DFT results

Task: estimate the HSE12s+SOC result for monoclinic Ta$_2$Se$_3$ in No. 11 (+2.4% equibiaxial strain in (100), other strain components zero).
Answer: calculated band gap E$_g$ 0.0 eV

Q: What does DFT-PBEsol give for B2PSb in P-4m2 (+3.38% shear strain between [110] and [001])?
A: The calculated band gap E$_g$ is 0.4 eV.

Task: estimate the mBEEF result for tetragonal LaPtAsO in No. 129.
Answer: calculated band gap E$_g$ 0.0 eV

Task: estimate the rVV10 result for rhombohedral In$_3$Al$_2$N$_4$As in No. 160 (ε$_{biax}$ = -3% in the (10$\bar{1}$0) plane).
Answer: calculated band gap E$_g$ 0.0 eV

Task: estimate the DFT-HSE06 result for tetragonal Mg$_2$Y$_3$Li in No. 123.
Answer: calculated band gap E$_g$ 0.0 eV

Task: estimate the DFT-HSE06 result for orthorhombic Lu$_2$S$_2$Te in No. 71.
Answer: calculated band gap E$_g$ 2.5 eV

Q: What does r²SCANh give for orthorhombic RuGa$_2$ in No. 70?
A: The calculated band gap E$_g$ is 0.7 eV.
Experimentally, it has a band gap of 0.42 eV (thermal gap).

Task: estimate the DFT-HSE06 result for β-KrF2 in P42/mnm.
Answer: calculated band gap E$_g$ 4.8 eV

Q: What does HSE12 give for cubic NbAl in No. 227 (keeping the WAl lattice)?
A: The calculated band gap E$_g$ is 0.0 eV.

Task: estimate the DFT (LDA) result for antiperovskite Sc$_3$InN (uniaxially strained by -3.6% along [110], zero transverse strain).
Answer: calculated band gap E$_g$ 0.0 eV

Task: estimate the HSE06+D3(BJ) result for trigonal HfSn$_4$S$_6$Se$_4$ in No. 156 (+1.5% equibiaxial strain in (0001), other strain components zero).
Answer: calculated band gap E$_g$ 1.1 eV

Task: estimate the GW (G0W0@r²SCAN) result for alpha-Si3N4 in P31c (+6.75% shear strain between [0001] and [11-20]).
Answer: calculated band gap E$_g$ 6.4 eV
Experiment gives unstrained Si3N4 (P31c) an optical gap of 5.6 eV (powder, diffuse reflectance edge).

Task: estimate the DFT-HSE06 result for hexagonal BaPdO$_3$ in No. 186 (uniaxial strain ∥ [11$\bar{2}$0]: +1.2%).
Answer: calculated band gap E$_g$ 3.3 eV

Q: What does DFT (LDA) give for tetragonal Ti$_4$RhCu in No. 123?
A: The calculated band gap E$_g$ is 0.0 eV.

Q: What does DFT-HSE06 give for trigonal Sn$_2$Sc$_2$Se$_5$ in No. 164?
A: The calculated band gap E$_g$ is 0.3 eV.

Task: estimate the DD-RSH-CAM result for monoclinic RbKAuSb in No. 11.
Answer: calculated band gap E$_g$ 1.8 eV

Q: What does DFT-HSE06 give for cubic ZrNbV$_4$ in No. 216 (uniaxial strain ∥ [111]: +1%)?
A: The calculated band gap E$_g$ is 0.0 eV.

Q: What does PBE0-1/3 give for tetragonal LiCuIn$_2$Se$_4$ in No. 121?
A: The calculated band gap E$_g$ is 2.7 eV.
As measured, LiCuIn2Se4 (alloy, I-42d) has a band gap of 1.5 eV.

Q: What does EV93 give for tetragonal AuIn$_5$S$_4$Se$_4$ in No. 111 (keeping the AgIn$_5$S$_4$Se$_4$ lattice)?
A: The calculated band gap E$_g$ is 0.6 eV.

Q: What does HISS+SOC give for hexagonal InTa$_3$B$_8$ in No. 191?
A: The calculated band gap E$_g$ is 0.0 eV.

Task: estimate the PBEsol+D3(BJ) result for orthorhombic RbBeCl$_3$ in No. 36.
Answer: calculated band gap E$_g$ 5.2 eV

Task: estimate the DFT (LDA) result for orthorhombic Rh$_3$PtAl$_4$ in No. 47 (P = 6 GPa).
Answer: calculated band gap E$_g$ 0.0 eV

Task: estimate the DFT-HSE06 result for rhombohedral YWN$_3$ in No. 161 (P = 10 GPa).
Answer: calculated band gap E$_g$ 2.5 eV

Q: What does WC+SOC give for trigonal GaAl$_2$P$_3$ in No. 156 (P = 2 GPa)?
A: The calculated band gap E$_g$ is 1.4 eV.